DFT results

Li2AgPSeS3 in Cm
functional: r2SCAN
static relative permittivity: 7.7

Mg5Se2Te3 in I-4m2, +1.6% uniaxial strain along [001], other dimensions held
functional: PBEsol
static relative permittivity: 7.9

Na2Ga2O2SSe in Pm
functional: r2SCAN
static relative permittivity: 6.9

La2YLuO6 in P-6m2
functional: PBEsol
static relative permittivity: 14.6

Sc2O3 in Pbcn
functional: PBEsol
static relative permittivity: 25.4
lab value: Sc2O3 (Ia-3): static permittivity = 14

PbMg4Se5 in Imm2
functional: r2SCAN
static relative permittivity: 8.2

Mg2ZnCdTe4 in I-4
functional: PBEsol
static relative permittivity: 9.6

BeZn2CdTe4 in P-42m
functional: PBEsol
static relative permittivity: 11.0

MgLaCuP2 in P3m1
functional: PBEsol
remark: doubtful
static relative permittivity: 22.0

InB4P4Sb in I-4
functional: PBEsol
static relative permittivity: 12.8

NaLuP2O6 in R3
functional: r²SCAN+D3(BJ)-ATM
static relative permittivity: 8.8

In4S4TeSe in Imm2
functional: r2SCAN
static relative permittivity: 7.8

SiGe3O8 in P1
functional: PBEsol
static relative permittivity: 4.9

ZnHfF6 in R-3
functional: r2SCAN
static relative permittivity: 7.0

RhAsSe in P213, +1.5% biaxial strain in the (111) plane, other dimensions held
functional: PBEsol
static relative permittivity: 27.2

KScC2O6 in R-3
functional: r2SCAN
static relative permittivity: 7.8

Na2TiF6 in P-31m
functional: r2SCAN
static relative permittivity: 6.0

YN in P63/mmc, +3% shear strain between [1-100] and [11-20]
functional: PBEsol
remark: doubtful
static relative permittivity: 66.0

Lu2In2GaN5 in R-3m
functional: PBEsol
remark: doubtful
static relative permittivity: 43.7

Li2InGaTe4 in I-4
functional: r2SCAN
static relative permittivity: 9.1

Hf2SnSiO8 in Cmm2
functional: PBEsol
static relative permittivity: 25.5

2H-GaP, at 0.5 GPa
functional: PBEsol
static relative permittivity: 12.2
lab value: GaP (F-43m) at ambient pressure: static permittivity = 11.11

HfSi5C6 in R3
functional: r2SCAN
static relative permittivity: 13.1

Li2CdSnS4 in I-42m, +3% biaxial strain in the (001) plane
functional: PBEsol
static relative permittivity: 8.7

K2Pb2O3 in I213
functional: PBEsol
static relative permittivity: 10.9

CaGa2SiPN3 in Cm
functional: PBEsol
static relative permittivity: 14.2

K3Ag3P2 in R-3m, on the lattice of K3Ag3As2
functional: PBEsol
remark: doubtful
static relative permittivity: 15.6

CdInGaTe2S2 in P1
functional: PBEsol
remark: doubtful
static relative permittivity: 12.1

Cs2TaOF5 in I4mm
functional: PBEsol
static relative permittivity: 7.4

Y2ScAlS6 in R3
functional: r²SCAN+D3(BJ)
static relative permittivity: 17.5

LaY3Pd4O10 in Pm
functional: r2SCAN
static relative permittivity: 17.6

LiZrIrSn in F-43m
functional: PBEsol
static relative permittivity: 27.6